Calculated properties

DFT (PBEsol) predicts that monoclinic CaPbS3Sn2Te (space group C2/m) has a cell volume per atom of 26.4 Å³ per atom. r2SCAN meta-GGA predicts that monoclinic BaO6Sr2Zn3 (space group C2) has a cell volume per atom of 15.7 Å³ per atom. rev-vdW-DF2 gives orthorhombic NbTe3 (space group Cmcm) a cell volume per atom of 26.4 Å³ per atom. PET-OMAD-S (machine-learned potential) predicts that orthorhombic PdPt3Ti4 (space group Fmm2) has a cell volume per atom of 15.1 Å³ per atom. DFT (PBEsol) gives UPO4Cl (space group Cmcm) a cell volume per atom of 15.2 Å³ per atom. PET-OMAD-S (machine-learned potential) predicts that hexagonal AuGe2In3Sr3 (space group P-62m) has a cell volume per atom of 25.3 Å³ per atom. DFT (PBEsol) gives monoclinic CaCl2H4O2 (space group C2/m) a cell volume per atom of 16.4 Å³ per atom. When CaCl2H4O2 (Pbcn) is measured, the volume is 14.76 Å³/atom (diffraction). DFT (PBEsol) predicts that monoclinic Be2Ge2PSb3 (space group C2) has a cell volume per atom of 22.8 Å³ per atom. DFT (PBEsol) gives orthorhombic Ga3In2P5 (space group Imm2) a cell volume per atom of 22.1 Å³ per atom. DFT (PBEsol) gives orthorhombic BCu2GaS2Se2 (space group Ama2) a cell volume per atom of 17.5 Å³ per atom. r2SCAN meta-GGA gives monoclinic Au2Bi2NaRb3 (space group Pm) a cell volume per atom of 36.6 Å³ per atom. DFT (PBEsol) gives In2Ga3As3Sb2 (space group Imm2) a cell volume per atom of 27.1 Å³ per atom.